Simulation summary

With MACE-MPA-0 (machine-learned potential), we obtain for NdKO$_{2}$ (R-3m) a volume of 18.4 Å³/atom. With HSE06+D3, we obtain for tetrafluorogermane (GeF$_{4}$) (C2/c) (+1% (010) biaxial strain) a calculated band gap of 8.32 eV. Calculations on Co$_{3}$TaB$_{2}$ (P6/mmm) with DFT (LDA) yield a volume of 9.4 Å³/atom. With TPSS, we obtain for PbMg$_{2}$O$_{4}$ (C2/m) an onset of strong absorption (10 per μm) of 2.548 eV, a reflectance at 589 nm of 17.52 %, a refractive index at 589 nm of 2.395, an extinction coefficient at 589 nm of 0.299, a refractive index at 193 nm of 2.161 and an extinction coefficient at 193 nm of 1.027. Calculations on GaInCa$_{2}$N$_{2}$ (P4mm) with DFT (r2SCAN) yield a density of states within about 0.2 eV of the Fermi level of 0.132 states/eV per atom. With OFR2, we obtain for HfCoF$_{6}$ (R-3) (remark: doubtful: the cell isn't fully relaxed) a net magnetic moment of 0.38 μB/atom. With DFT-PBEsol, we obtain for AlZn$_{2}$NS$_{2}$ (Cmc2$_{1}$) a hole mass (harmonic mean over directions) of 0.539 m_e. Calculations on selenious anhydride (SeO$_{2}$) (Pmc2$_{1}$) (-0.75% (100) biaxial strain) with r2SCAN+D4 yield an onset of strong absorption (10 per μm) of 4.597 eV, a reflectance at 589 nm of 12.44 %, a refractive index at 589 nm of 2.090, an extinction coefficient at 589 nm of 0.000, a refractive index at 193 nm of 2.200 and an extinction coefficient at 193 nm of 1.236. When unstrained SeO2 (P42/mbc) is measured, the refractive index is 1.76 (at 589 nm). With MACE-MPA-0 (machine-learned potential), we obtain for SrV2MoO8 (C2/m) an elastic constant C44 of 27.25 GPa, a Poisson's ratio (Hill average) of 0.328, a longitudinal speed of sound in a polycrystal of 5.476 km/s, a transverse speed of sound in a polycrystal of 2.771 km/s and an elastic Debye temperature of 368.3 K. Calculations on NbWV$_{6}$ (P4/mmm) with DFT-PBEsol yield a calculated band gap of 0.00 eV. With RPA@r2SCAN, we obtain for δ′-dititanium nitride (I4$_{1}$/amd) a formation energy of -1.29 eV/atom. In the lab, Ti2N (P42/mnm) shows a formation enthalpy of -397.4 kJ/mol, or -1.373 eV/atom (handbook value quoted as experimental). With r2SCAN0, we obtain for SbAs$_{3}$Te$_{6}$ (P2$_{1}$/m) (+2.4% (001) biaxial strain) a calculated smallest direct gap of 1.574 eV. With GW (G0W0@HSE06), we obtain for monogermane (GeH$_{4}$) (P2$_{1}$2$_{1}$2$_{1}$) a calculated smallest direct gap of 9.453 eV and a median energy of the optical transitions of 12.09 eV. With DFT (LDA), we obtain for CdPb$_{3}$S$_{4}$ (Imma) (remark: doubtful: it includes the strain energy of another functional's geometry) an energy relative to the P4/mmm order of -12.43 meV/atom. With DFT (LDA), we obtain for PbMg7S6Se2 (P3m1) (remark: doubtful) a hole mass (harmonic mean over directions) of 0.698 m_e. Calculations on NaBrF$_{6}$ (R-3m) with optB88-vdW yield an elastic constant C44 of -53.55 GPa. With DFT (r2SCAN), we obtain for Au$_{2}$V (C2/m) (remark: doubtful) a lattice constant c of 4.872 Å. Calculations on Bi$_{4}$CrTe$_{7}$ (C2/m) with DFT-PBEsol yield a volume of 31.9 Å³/atom. With rev-vdW-DF2, we obtain for In3AuAl3Ge2 (P-62m) (-1.2% biaxial strain in the (10-10) plane) (remark: doubtful) a density of states within about 0.2 eV of the Fermi level of 0.361 states/eV per atom. With SevenNet-0 (machine-learned potential), we obtain for Ga$_{2}$Pd$_{5}$Sr (Immm) (under biaxial strain of +2.4% in the (100) plane, other dimensions fixed) an energy relative to the unstrained cell of 15.33 meV/atom and a mean in-plane stress, positive in tension of 5.155 GPa. With r2SCAN+SOC, we obtain for Mg2RhAl3 (R-3m) (at 20 GPa) a density of states within about 0.2 eV of the Fermi level of 0.274 states/eV per atom. With r2SCAN+rVV10, we obtain for Al$_{5}$PSb$_{4}$ (R3m) (+1.5% (0001) biaxial strain) a mean electron effective mass of 0.17 m_e. Calculations on Sc2Ti2Ni7Pd5 (I-42m) (-1.5% biaxial strain in the (001) plane) with DFT (r2SCAN) yield a density of states within about 0.4 eV of the Fermi level of 0.708 states/eV per atom, an energy relative to the unstrained cell of 4.752 meV/atom and a mean in-plane stress, positive in tension of -3.779 GPa. With DFT-PBEsol, we obtain for PbSn$_{3}$ (I-42d) a formation energy of 0.02 eV/atom.